First-principles data

| Formula | Space group | Case | Functional | Remark | Calculated widest gap near the Fermi level [eV] | Calculated gap between filled and empty levels [eV] | experiment |
|---|---|---|---|---|---|---|---|
| monoclinic Li5TaO5 | C2/m, monoclinic | neutral Li vacancy (site 1 of 3), 33 atoms per supercell | DFT (PBEsol) | - | 3.886 | 0.000 | - |
| monoclinic In2GaAl2P5 | Cm, monoclinic | - | HSE06@PBE | - | 1.921 | 1.921 | - |
| tetragonal MgCr2O4 (magnesium chromite) | I4_1/amd, tetragonal | neutral Mg vacancy, 28 atoms per supercell | r2SCAN meta-GGA | - | 2.350 | 0.000 | MgCr2O4 (Fd-3m): band gap = 2.98 eV (nanostructure) |
| tetragonal Ag2AlGaSe4 | I-4, tetragonal | neutral Al-on-Ag antisite defect (site 2 of 2), 40 atoms per supercell | DFT (PBE) | - | 0.459 | 0.000 | - |
| trigonal YLuO3 | P3m1, trigonal | Zr replacing Y, sublattice concentration 1/6 | DFT (PBE) | - | 3.934 | 0.000 | - |
| Ruddlesden–Popper Sr3Ti2O7 | I4/mmm, tetragonal | - | PBEsol+U | - | 2.143 | 2.143 | band gap = 3.44 eV (powder, 295 K, diffuse reflectance) |
| trigonal WMoS2Se2 | P3m1, trigonal | neutral Se vacancy (site 2 of 4), 36 atoms per supercell | GFN1-xTB (tight binding) | doubtful: it relaxed to a cell whose proportions differ from the given one's by over 8% | 0.740 | 0.740 | WMoS2Se2 (alloy, P63/mmc): optical gap = 1.74 eV (nanostructure, UV-Vis absorbance) |
| CuPt-ordered GaAlAs2 | - | Si replacing Al, sublattice concentration 1/7 | DFT (PBEsol) | - | 0.814 | 0.000 | - |
| trigonal HfSn2S4Se2 | P3m1, trigonal | neutral Se vacancy (next to 3 Sn), 36 atoms per supercell | HSE06 hybrid DFT | - | 0.895 | 0.895 | - |
| monoclinic WMoO6 | Pm, monoclinic | neutral Mo-on-W antisite defect, 32 atoms per supercell | DFT (PBE) | - | 1.339 | 1.339 | - |
| monoclinic Ge4STe3 | Cm, monoclinic | Ga replacing Ge (site 1 of 3), 12.5% Ga-doped | DFT (PBE) | - | 0.283 | 0.000 | - |
| high-temperature tetragonal niobium oxide phosphate | - | Si replacing P, sublattice concentration 1/4 | DFT (PBEsol) | doubtful: the moment doesn't fit the electron count, so bands are partly filled on this k-mesh | 3.355 | 0.000 | - |